Calculated properties

compound  space group  system  measured  functional  remark  theoretical band gap [eV]
monoclinic Cu2GeS3  Cc  +1.5% biaxial strain in the (001) plane, other dimensions held  unstrained Cu2GeS3 (Cc): band gap = 1.59 eV (exciton photoluminescence)  PBEsol+D3  doubtful: the gap is so narrow that the bands may be crossed or inverted  0.1
ordered Ba0.5Ca0.5  Cmmm  -  -  r2SCAN+D3(BJ)  -  0.0
3R-MoSe2  R3m  -2.4% uniaxial strain along [0001]  MoSe2 (R3m): optical gap = 1.54 eV (nanostructure, 1 layer, photoluminescence)  AK13  -  1.0
ordered Zn0.25Cd0.75Te  P3m1  -  -  DFT (LDA)  -  0.8
PbSWO6  P3  constrained to the BaSWO6 lattice  -  hybrid DFT (HSE06)  -  4.0
BaPb2F6  Immm  at 5 GPa  -  MGGAC  -  4.6
K2NiF2Br2  C2/m  -  -  HISS  -  4.9
SeIBr  P1  -  -  GW (G₀W₀@r2SCAN)  -  2.0